Calculated properties

| crystal | symmetry | case | expt. | functional | remark | result |
|---|---|---|---|---|---|---|
| tetragonal Zn4BaGe2Si | P4/mmm, tetragonal | - | - | HSE06 | - | electronic DOS in a window of about ±0.2 eV centered on the Fermi energy 0.156 states/eV per atom |
| trigonal Al2Ga2N3P | P3m1, trigonal | biaxial ε∥ = +1.6%, (0001) plane | - | HSE06 | - | calculated energy gap 0.00 eV |
| orthorhombic indium vanadate | Cmcm, orthorhombic | -1.6% uniaxial strain parallel to [100] | unstrained InVO4 (Cmcm): volume = 13.53 Å³/atom (diffraction) | PET-OMat-S+D3(BJ) (machine-learned potential) | - | volume 13.9 Å³ per atom |
| SnO | P63mc | - | SnO (P4/nmm): smallest direct gap = 2.27 eV | HSE06 | - | calculated direct gap Eg,dir 2.319 eV |
| monoclinic InGeSn4Te6 | C2/m, monoclinic | - | - | PBEsol | - | electronic DOS in a window of about ±0.4 eV centered on the Fermi energy 0.260 states/eV per atom; modulus of rigidity (Hill average) 25.62 GPa; aggregate Young's modulus Y (VRH) 65.19 GPa; maximum phonon frequency at Γ (simulation cell) 138.3 1/cm; polycrystalline Poisson's ratio ν (Hill average) 0.272; longitudinal acoustic velocity (polycrystalline average) 3.514 km s⁻¹ |
| orthorhombic Ti2ZrO | Imma, orthorhombic | - | - | r²SCAN | doubtful: the cells may differ in a second way, such as a distortion that only some of them made, so their differences needn't come from the stated change | average bond length from Ti to its 2 closest atoms 2.063 Å |
| cubic In4AsBi3 | P-43m, cubic | constrained to the Ga4AsBi3 lattice | - | PBEsol | - | electronic DOS in a window of about ±0.2 eV centered on the Fermi energy 0.036 states/eV per atom |
| ω-iron | P6/mmm, hexagonal | - | - | PBEsol | doubtful; without LO-TO splitting | maximum zone-center phonon frequency (no LO-TO splitting) 352 1/cm |